DFT results

formula & space group & case & theory & result & measured \\
\hline
Ba3Ir4In4 & I-43m & - & r2SCAN & density 9.56 g/cm³; cohesive energy 4.44 eV/atom; states at Fermi level 0.90 per eV per atom & - \\
CsRuF3 & Pm-3m & - & r2SCAN & density 6.15 g/cm³; energy above competing phases 365 meV/atom; cohesive energy 3.91 eV/atom & - \\
Na$_2$Mn$_2$SbAs & P4mm & - & r2SCAN & largest altermagnetic splitting 0.47 eV; mean altermagnetic splitting 0.101 eV; lead of the best altermagnetic order over the best other 1.2 meV per magnetic atom & - \\
CaMoO$_3$ & P2$_1$/c & - & r2SCAN+U & formation energy -2.63 eV per atom & CaMoO3 (Pnma): formation enthalpy -296 kcal/mol (298 K) \\
BeV$_2$O$_6$ & I4$_1$22 & non-spin-polarized & r2SCAN+U & density 1.27 g/cm³ & - \\
Y2V2O7 & Fd-3m & - & r2SCAN+U & formation energy -3.21 eV per atom & - \\
MoPt2-type VPt$_2$ & - & - & r2SCAN & volume 14.6 Å³ per atom & volume 14.39 Å³/atom (diffraction) \\
Li$_4$NiN$_2$ & Immm & - & r2SCAN & formation energy -0.41 eV per atom & - \\
TlCuW2O8 & P-1 & - & r2SCAN & density 8.36 g/cm³; cohesive energy 5.47 eV/atom & - \\
BaWIr5B2 & P4/mmm & - & PBE & volume 16.5 Å³ per atom & - \\
CuTe (copper monotelluride) & P$\bar{6}$m2 & - & HSE06 & formation energy -0.07 eV per atom & CuTe (Pmmn): formation enthalpy -23.5 kJ/mol, or -0.122 eV per atom (give or take 0.016, at 298 K, from the electromotive force of cells) \\
Cs$_4$PdSn$_4$ & P4$_2$/n & - & HSE06 & calculated least direct gap 1.21 eV & - \\
spinel zinc thioaluminate & - & - & r2SCAN & formation energy -1.20 eV per atom & - \\
AgNi2F6 & P21/c & - & r2SCAN+U & largest altermagnetic splitting 0.21 eV; mean altermagnetic splitting 0.028 eV; lead of the best altermagnetic order over the best other 5.3 meV per magnetic atom & - \\
In2TiCl6 & Fm-3m & - & r2SCAN+rVV10 & formation energy -1.55 eV per atom & - \\
LaTiNbO$_6$ & Cm & - & r2SCAN & density 4.99 g/cm³; energy above competing phases 21 meV/atom; cohesive energy 6.94 eV/atom & - \\
K$_2$Hg(NO$_3$)$_4$ & I$\bar{4}$2m & - & r2SCANh & calculated band gap with spin-orbit coupling 4.56 eV; density 2.86 g/cm³; energy above competing phases 93 meV/atom & - \\
(H$_3$O)YF$_4$ & Cc & - & PBE & volume 10.8 Å³ per atom & - \\
Gd$_2$PtBi & Pm$\bar{3}$m & - & r2SCAN & volume 25.4 Å³ per atom & - \\
YFeN$_2$ & Pnma & - & r2SCAN & net magnetic moment 0.00 μB per atom & - \\
Cs$_9$GdTe$_6$ & Cm & - & PBE & calculated band gap 1.13 eV & - \\
Cs$_2$NaMoF$_6$ & Fm$\bar{3}$m & - & r2SCANh & formation energy -3.00 eV per atom & - \\
Ca$_4$Ni$_5$Si$_{10}$ & Immm & - & r2SCAN & formation energy -0.58 eV per atom & - \\
Cr$_2$S$_3$ (chromium(III) sulfide) & Pbcn & - & r2SCAN & formation energy -1.00 eV per atom & Cr2S3 (phase not stated): formation enthalpy -432.3 kJ/mol (298.15 K) \\
Rb$_2$VBr$_4$ & I4/mmm & - & r2SCAN+U+rVV10 & net magnetic moment 0.00 μB per atom & - \\
BaAuSb & P6$_3$/mmc & - & r2SCAN & bulk modulus 50 GPa & - \\
La$_2$HgF$_8$ & Immm & - & HSE06 & calculated band gap 5.57 eV & - \\
akatoreite (Mn$_9$Al$_2$Si$_8$O$_{24}$(OH)$_8$) & - & - & r2SCAN+U+rVV10 & volume 10.3 Å³ per atom & volume 10.39 Å³/atom (diffraction) \\
Ca$_4$FeO$_5$ & R$\bar{3}$m & - & r2SCAN+U+rVV10 & volume 12.8 Å³ per atom & - \\
NdIr$_6$B$_2$C & I4/mmm & - & r2SCAN+rVV10 & formation energy -0.32 eV per atom & - \\
hematite (ferric oxide) & - & - & PBE & volume 10.7 Å³ per atom & volume 10.04 Å³/atom (diffraction) \\
CrVO$_4$ (chromium vanadate) & Cc & pH: 7 & a Pourbaix diagram (r2SCAN+U, with tabulated energies of ions and oxides) & driving force to decompose in water at pH 7 and 1.23 V 0.19 eV per atom; share of its atoms other than O and H that dissolve or leave as gas at pH 7 and 1.23 V 100 %; volume of the solids with oxygen that it turns into at pH 7 and 1.23 V, over its own 0.0 & - \\